DFT results

| Compound | Symmetry | System | Method | Result | expt. |
|---|---|---|---|---|---|
| ordered Cs1.5Rb0.5AuP | No. 6 | (001) biaxial strain, ε = -1.5% | r²SCAN0 | computed smallest direct gap 2.227 eV | - |
| CdSiO3 (cadmium metasilicate) | No. 148 | - | r²SCAN+rVV10 | computed smallest direct gap 3.287 eV | CdSiO3 (P21/c): band gap = 5.1 eV (powder, 10 K, synchrotron UV-VUV luminescence excitation edge) |
| MgS (magnesium sulfide) | No. 186 | under 10 GPa | MS-PBEl | computed smallest direct gap 4.751 eV | - |
| Mg6SO3Se2 | No. 1 | (100) biaxial strain, ε = +1% | DD-RSH-CAM | computed smallest direct gap 3.606 eV | - |
| HgGa4P4Se | No. 160 | - | hybrid DFT (HSE06) | computed smallest direct gap 1.657 eV | - |
| N | P63/mmc | - | HSE06+D3 | computed smallest direct gap 9.333 eV; energy relative to the Immm structure 3.02 meV/atom | N2 (Pa-3): optical gap = 8.5 eV (film, 6 K, VUV absorption) |
| RbAg2AuS2 | No. 12 | (010) biaxial strain, ε = +1.6% | hybrid DFT (HSE06) | computed smallest direct gap 2.961 eV | - |
| HfO2 | Pca21 | +1% uniaxial strain along [100] | WC | computed smallest direct gap 4.434 eV | unstrained HfO2 (monoclinic, P21/c): smallest direct gap = 5.61 eV (powder, 300 K, diffuse reflectance) |
| Ga2AlP2As | No. 156 | - | MS0 | computed smallest direct gap 2.081 eV | - |
| TaPtAl | No. 216 | in the TaPtGa lattice | WC | computed smallest direct gap 0.600 eV | - |
| InAl2NP2 | No. 119 | strained +1.5% in shear between [100] and [001] | B3LYP | computed smallest direct gap 1.549 eV | - |
| γ-silicon nitride | No. 227 | strained +5.4% in shear between [001] and [110] | GFN1-xTB (tight binding) | computed smallest direct gap 3.771 eV | unstrained Si3N4 (cubic spinel, Fd-3m): band gap = 4.8 eV (powder, soft X-ray absorption and emission spectroscopy) |
| BeCdO2 | I-42d | -2% uniaxial strain along [100] | DD-PBE0 | computed smallest direct gap 3.342 eV | - |
| SnS2 (tin disulfide) | No. 227 | - | hybrid DFT (HSE06) | computed smallest direct gap 2.265 eV | SnS2 (CdI2 type, P-3m1): smallest direct gap = 2.88 eV (single crystal, forbidden direct transitions, optical absorption) |
| AuIrS2 | No. 166 | - | hybrid DFT (HSE06) | computed smallest direct gap 2.591 eV | - |
| ordered Ga0.4Al0.6P0.6Sb0.4 | No. 160 | - | hybrid DFT (HSE06) | computed smallest direct gap 0.503 eV; hole mass (harmonic mean over directions) 0.225 m_e | - |
| CsRbH2S2 | Pm | - | DFT (PBEsol) | computed smallest direct gap 3.018 eV | - |
| Ge4RuP4 | No. 1 | (001) biaxial strain, ε = -1.5% | DD-r²SCANH | computed smallest direct gap 1.938 eV | - |
| TiSn2S3Se3 | No. 156 | - | GW (G0W0@r²SCAN) | computed smallest direct gap 1.302 eV | - |
| ordered Ga0.5Al0.5BN2 | No. 38 | (001) biaxial strain, ε = +1.6% | hybrid DFT (HSE06) | computed smallest direct gap 4.354 eV | - |
| Mg7S2Se2Te3 | No. 12 | - | DFT (r2SCAN) | computed smallest direct gap 1.288 eV | - |
| RaPdBr6 | No. 166 | - | hybrid DFT (HSE06) | computed smallest direct gap 0.987 eV | - |
| MgO (magnesium oxide) | No. 87 | - | hybrid DFT (HSE06) | computed smallest direct gap 5.000 eV | MgO (Fm-3m): band gap = 7.8 eV |
| Na2ThSb2 | No. 164 | - | MS1 | computed smallest direct gap 1.270 eV | - |